Pb4GeSn3 (Amm2) (-1.6% biaxial strain in the (010) plane) was studied in r²SCAN, where its volume equals 36.1 Å³ per atom.
Within r²SCAN, Ta$_4$GaC$_2$As (P$\bar{6}$m2, no. 187) (lattice fixed to that of Ta$_4$SnC$_2$As) is found to have a mean distance to the nearest neighbour of 2.362 Å and a mean distance from the Ga site to its 12 nearest neighbours of 3.088 Å.
Hf$_2$TiS$_6$ (P$\bar{3}$m1, no. 164) ((0001)-plane biaxial strain: +2%) was studied in rVV10 (remark: without LO-TO splitting), where its top optical phonon equals 319 cm⁻¹.
CaCo$_2$B$_2$O (I4/mmm, no. 139) was studied in PBEsol+DMFT, where its largest lasting moment of a d shell in the paramagnet equals 0.050 μB, its largest instantaneous moment of a d shell equals 1.384 μB and its mass enhancement of the quasiparticles equals 1.240.
Within LDA, ZrMo$_3$S$_4$Se$_2$Te$_2$ (P1, no. 1) is found to have a density of states within about 0.4 eV of the Fermi level of 0.592 states/eV per atom.
Ta$_5$Mn (P4/mmm, no. 123) was studied in HSE06, where its energy of formation equals 0.17 eV per atom.
alpha′-Ag$_3$In (Pm$\bar{3}$m, no. 221) was studied in AM05, where its volume equals 17.7 Å³ per atom. As measured, it has a volume of 17.79 Å³/atom (diffraction).
Within r²SCAN, Ta$_3$Ti$_3$Ge$_2$Si (P$\bar{6}$2m, no. 189) (lattice fixed to that of Zr$_3$Ti$_3$Ge$_2$Si) is found to have a mean distance to the nearest neighbour of 2.688 Å and a mean distance from the Ta site to its 11 nearest neighbours of 2.994 Å.
Ba$_2$SrWO$_6$ (I4/m, no. 87) was studied in PBEsol, where its energy of formation equals -2.85 eV per atom.
Ni$_3$SnN (Pm$\bar{3}$m, no. 221) ((111)-plane biaxial strain: +1.5%) was studied in HISS, where its theoretical band gap equals 0.00 eV.
RbSnInBr$_6$ (P312, no. 149) was studied in PET-MAD-S 1.6 (machine-learned potential), where its elastic constant C11 equals 21.41 GPa, its elastic constant C12 equals 18.61 GPa, its elastic constant C13 equals 8.92 GPa, its elastic constant C33 equals 8.62 GPa, its elastic constant C44 equals 5.92 GPa and its highest zone-centre vibration of the computed cell equals 175.3 cm⁻¹.
chalcopyrite CdSiAs2 (I-42d) (+1.5% shear strain between [110] and [001]) was studied in B3LYP+SOC, where its theoretical band gap equals 1.23 eV. Measurements on unstrained CdSiAs2 (chalcopyrite, I-42d) find a band gap of 1.55 eV (298 K, direct).
K$_3$La$_3$S$_3$TeSe$_2$ (Cm, no. 8) was studied in PBEsol (remark: doubtful), where its mean electron mass equals 0.65 electron masses.
wurtzite ZnS (P63mc) (+0.75% shear strain between [0001] and [1-100]) was studied in PBEsol (remark: without LO-TO splitting), where its top optical phonon equals 337 cm⁻¹. Measurements on unstrained ZnS (F-43m) find a highest zone-centre phonon of 277 cm⁻¹ (Raman scattering at room temperature).
Within WC, Cs$_2$CdSnCl$_6$ (Fm$\bar{3}$m, no. 225) is found to have an energy of formation of -1.62 eV per atom.
Within r²SCAN0, AlB2N3 (P3m1) (at 1.5 GPa) is found to have a theoretical smallest direct gap of 6.897 eV.
Mg5SSe4 (R3m) was studied in PBEsol (remark: without LO-TO splitting), where its top optical phonon equals 368 cm⁻¹.
Within r²SCAN, barium sulphite (BaSO$_3$) (P2$_1$/m, no. 11) is found to have an elastic Debye temperature of 334.9 K.
Within r²SCAN, Ag$_6$P$_2$O$_6$SeS (R3, no. 146) (remark: without LO-TO splitting) is found to have a top optical phonon of 1057 cm⁻¹.
Nb$_8$AsP$_7$ (Cmm2, no. 35) ((010)-plane biaxial strain: +0.8%) was studied in HSE12s, where its density of states within about 0.4 eV of the Fermi level equals 0.146 states/eV per atom, its energy relative to the unstrained cell equals 2.130 meV/atom and its mean in-plane stress, positive in tension equals 2.656 GPa.
VAg3 (Pm-3m) (on the lattice of VPd3) was studied in r²SCAN, where its net moment equals 0.90 μB per atom.
Within HSE06, B2PAs (Pmc21) (+2.4% biaxial strain in the (001) plane) is found to have a theoretical smallest direct gap of 1.656 eV, an energy relative to the unstrained cell of 19.02 meV/atom and a mean in-plane stress, positive in tension of 9.645 GPa.
Within HSE06, Cd$_2$Si$_2$P$_3$Bi (C2, no. 5) is found to have a theoretical band gap of 1.18 eV.
Within PBEsol, Mo2Ge3 (I4/mmm) is found to have a lowest optical phonon at the zone centre (negative if imaginary) of 117.1 cm⁻¹.
Within PET-OMat-S (machine-learned potential), CdSb$_2$ (Pna2$_1$, no. 33) is found to have a bulk modulus of 30 GPa.
Within SevenNet-0 (machine-learned potential), K2LaYO4 (P2/m) is found to have an energy of formation of -2.73 eV per atom.
Within MACE-MPA-0+D3(BJ) (machine-learned potential), lithium calcium borate (LiCaBO$_3$) (P$\bar{1}$, no. 2) is found to have a volume of 11.2 Å³ per atom. Experimentally, LiCaBO3 (Pbca) has a volume of 10.30 Å³/atom (diffraction).
Within r²SCAN, CsKBrI (R3m) is found to have a theoretical band gap of 4.39 eV.
Within optB88-vdW, ScInZr2N4 (Cmmm) is found to have a density of states within about 0.2 eV of the Fermi level of 0.252 states/eV per atom.
Ni$_4$SnSiO$_8$ (F$\bar{4}$3m, no. 216) (pressure: 2 GPa) was studied in SevenNet-l3i5 (machine-learned potential), where its lowest optical phonon at the zone centre (negative if imaginary) equals 123.1 cm⁻¹.
Within BLYP, BaAuInGe$_2$ (I$\bar{4}$m2, no. 119) (remark: doubtful: it includes the strain energy of another functional's geometry) is found to have an energy of formation of -0.34 eV per atom.
Within HSE06, CoC$_2$N$_2$SeS (Cm, no. 8) is found to have a net moment of 0.43 μB per atom.